Formula; Symmetry; System; experiment; Functional; Remark; Result
Co6Cu; R-3m; +2% biaxial strain in the (0001) plane, other dimensions held; -; DFT-PBEsol; -; "nearest-neighbor distance averaged over all atoms 2.445 angstrom; shortest Co–neighbor distance in the first coordination shell 2.428 angstrom; first-shell Co bond distance (max.) 2.550 angstrom"
T2-V5B2Si; -; under uniaxial strain of +3% in the [110] direction, other dimensions fixed; -; DFT-r2SCAN; -; "nearest-neighbor distance averaged over all atoms 2.195 angstrom; shortest V–neighbor distance in the first coordination shell 2.241 angstrom; first-shell V bond distance (max.) 2.677 angstrom"
rhombohedral Tl5Cl9; R-3c; at 6 GPa; -; DFT-PBEsol; -; average volume per atom 23.0 Å3/atom
CsCl-type LuMg; -; -; a = 3.7 Å (diffraction); DFT-PBE; -; "density 6.377 g/cc; nearest-neighbor distance averaged over all atoms 3.230 angstrom; length of lattice vector a 3.730 angstrom; avg. NN distance at the Mg site (8 neighbors) 3.230 angstrom"
AlInGa2S6; R3; +3.6% shear strain between [0001] and [1-100]; -; HSE06@PBE; doubtful: the step to a band edge, which was taken from another method's bands, may not hold here; computed bandgap energy 1.87 eV
hexagonal TaSiC2; P63mc; +2.25% equibiaxial strain in (0001); -; DFT-PBEsol; -; average volume per atom 12.6 Å3/atom
Hg2Mg3S4Se; R3m; -; -; TPSS; -; electron effective mass m* 0.12 m₀
skippenite (Bi2Se2Te); R-3m; -0.8% strain applied along the [11-20] axis; unstrained Bi2Se2Te (R-3m): volume = 29.43 Å³/atom (diffraction); PET-MAD-S 1.6+D3(BJ) (machine-learned potential); -; average volume per atom 30.6 Å3/atom
tetragonal Mo2AuGa; P4/mmm; -; -; DFT-PBEsol; -; computed bandgap energy 0.00 eV
SiGe; P3m1; +1.5% biaxial strain in the (0001) plane, other dimensions held; Si0.5Ge0.5 (diamond-type random alloy, Fd-3m): highest zone-centre phonon = 490 cm⁻¹ (film, 300 K, Raman scattering); GFN1-xTB (tight binding); without LO-TO splitting; highest Γ-point phonon frequency 369 cm^-1
cubic NaBi2; Fd-3m; -; -; revPBE; doubtful; N(E) within ~0.2 eV of E_F 0.623 states/eV per atom
PtPdSi2; P21/m; -3% biaxial strain in the (010) plane, other dimensions held; -; DFT-PBEsol; without LO-TO splitting; highest Γ-point phonon frequency 424 cm^-1
monoclinic Mg5MnSe2Te4; Cm; -; -; MACE-MPA-0 (machine-learned potential); without LO-TO splitting; highest Γ-point phonon frequency 256 cm^-1
monoclinic Se3Cl2; P21/c; +1.2% strain applied along the [100] axis; -; r²SCAN+D3(BJ); -; "first-shell Se bond distance (max.) 2.518 angstrom; average Poisson strain -0.227 %"
monoclinic GaAlB2N4; Cm; +2.4% equibiaxial strain in (001); -; PET-OMAD-S+D3(BJ) (machine-learned potential); -; average volume per atom 8.4 Å3/atom
Pb4SSeTe2; Pm; -; -; DFT (LDA); -; harmonic average of the effective mass of holes over crystal directions 0.163 m₀
cubic Sr2ZrTiO6; Fm-3m; -; -; vdW-DF; -; average volume per atom 13.7 Å3/atom
Ge2PBr; -; atomically thin sheet, under an in-plane biaxial strain of -2.4%; -; DFT-PBEsol; -; ionization energy 5.38 eV
TiCrTe2; P-3m1; -; -; DFT-PBE; -; "density 6.515 g/cc; nearest-neighbor distance averaged over all atoms 2.825 angstrom; length of lattice vector a 4.026 angstrom; length of lattice vector c 6.446 angstrom; avg. NN distance at the Te site (6 neighbors) 2.829 angstrom"
GaAl2As3; P3m1; +0.5% biaxial strain in the (0001) plane; -; GW (G0W0@PBE); -; computed minimum direct band gap 1.784 eV
NaPb3; P4/mmm; -0.75% biaxial strain in the (110) plane; -; DFT-r2SCAN; doubtful; "N(E) within ~0.2 eV of E_F 0.486 states/eV per atom; Fermi-surface average of v_F 5.878 10⁵ m/s; energy relative to the unstrained structure 0.686 meV/atom"
tetragonal LaScNb2O8; I-4; +1.5% strain applied along the [001] axis; -; DFT-PBEsol; -; computed minimum direct band gap 3.549 eV
In4PAs2Sb; Amm2; -; -; PET-OMat-S (machine-learned potential); -; "G_VRH 23.60 GPa; isotropic Young's modulus in the Voigt–Reuss–Hill (VRH) scheme 60.37 GPa; ν (Hill average) 0.279; empirically estimated Vickers hardness 3.563 GPa; longitudinal sound velocity v_l (polycrystalline) 3.857 km/s; speed of sound (shear waves, polycrystal) 2.134 km/s"
trigonal BeH2; P3121; -; BeH2 (Ibam): volume = 8.09 Å³/atom (diffraction); DFT-PBEsol; -; average volume per atom 7.3 Å3/atom
orthorhombic WMoN2; Pmm2; -1% strain applied along the [001] axis; -; MACE-MPA-0 (machine-learned potential); -; average volume per atom 9.8 Å3/atom
trigonal BPO4; P3121; at 15 GPa; BPO4 (P3121) at ambient pressure: volume = 9.48 Å³/atom (diffraction); DFT-PBEsol; -; average volume per atom 8.5 Å3/atom
shandite Ni3Sn2S2; -; +1% equibiaxial strain in (10-10); -; rev-vdW-DF2; -; N(E) within ~0.2 eV of E_F 0.515 states/eV per atom
rhombohedral LiGaSTe; R3m; -; -; PET-MAD-S 1.6+D3(BJ) (machine-learned potential); -; "G_VRH 16.23 GPa; isotropic Young's modulus in the Voigt–Reuss–Hill (VRH) scheme 42.41 GPa; elastic stiffness constant C11 70.80 GPa; elastic stiffness constant C12 28.40 GPa; elastic stiffness constant C13 17.15 GPa; elastic stiffness constant C33 63.53 GPa"
orthorhombic Sr2TiSnO6; Pmm2; at 7.5 GPa; -; DFT-PBEsol; -; average volume per atom 12.1 Å3/atom
cubic BaCaFeNbO6; F-43m; -; -; DFT-PBE; "not the ground state; doubtful"; maximum local spin moment 3.788 μ_B
trigonal Zn8S5Se3; P3m1; -1% equibiaxial strain in (0001); -; DFT-PBEsol; -; "harmonic average of the effective mass of holes over crystal directions 0.388 m₀; energy relative to the unstrained structure 2.121 meV/atom; average in-plane normal stress (+ tensile, − compressive) -1.487 GPa"
rhombohedral Pb2ZrTiO6; R3m; -; -; rSCAN; doubtful: it includes the strain energy of another functional's geometry; energy per atom referenced to the I4mm structure -0.13 meV/atom